DFT results

[G0W0 from r2SCAN] Na2Ca2(CO3)3 (Amm2): calculated Eg^G₀W₀ = 8.23 eV [experiment: optical gap 6.05 eV (powder, UV cutoff edge in diffuse reflectance)]
[G0W0 from r2SCAN] AgAlSnTe4 (I-4): calculated Eg^G₀W₀ = 1.41 eV
[G0W0 from r2SCAN] Ag2SiF6 (P-3m1): calculated Eg^G₀W₀ = 6.14 eV
[G0W0 from r2SCAN] Ta3Sb5O15 (Pnc2): calculated Eg^G₀W₀ = 3.62 eV
[G0W0 from r2SCAN] InAsSe (Pnma): calculated Eg^G₀W₀ = 1.33 eV
[G0W0 from r2SCAN] Sr2ZnGe2O7 melilite: calculated Eg^G₀W₀ = 6.09 eV [experiment: band gap 4.31 eV (powder, 295 K, diffuse reflectance)]
[G0W0 from r2SCAN] Cs2ZnTe2 (Ibam): calculated Eg^G₀W₀ = 3.66 eV
[G0W0 from r2SCAN] CdZnTe2 (I-42d): calculated Eg^G₀W₀ = 2.05 eV
[G0W0 from r2SCAN] SrCaSn (Pnma), atoms: as cut, against: InP: calculated Eg^G₀W₀ = 0.76 eV
[G0W0 from r2SCAN] Na2Pb3S4 (R-3m): calculated Eg^G₀W₀ = 1.67 eV
[G0W0 from r2SCAN] ZnC4N2H14Br4 (P2_1/c): calculated Eg^G₀W₀ = 5.43 eV
[G0W0 from r2SCAN] CdZn3S4 (P-43m): calculated Eg^G₀W₀ = 3.26 eV [experiment: Cd0.25Zn0.75S (alloy, P63mc): band gap 3.2 eV (film, optical absorption)]
[G0W0 from r2SCAN] Ca11(CN2)2N6 (P4_2/mnm): calculated Eg^G₀W₀ = 1.97 eV
[G0W0 from r2SCAN] In3AsTe3 (Cm): calculated Eg^G₀W₀ = 0.45 eV
[G0W0 from r2SCAN] SbB3O6 (C2): calculated Eg^G₀W₀ = 6.44 eV
[G0W0 from r2SCAN] PbCl2 (Fm-3m): calculated Eg^G₀W₀ = 5.23 eV [experiment: PbCl2 (Pnma): band gap 4.86 eV (probably a direct gap, at an unstated temperature, from optical spectra, on microcrystals embedded in NaCl)]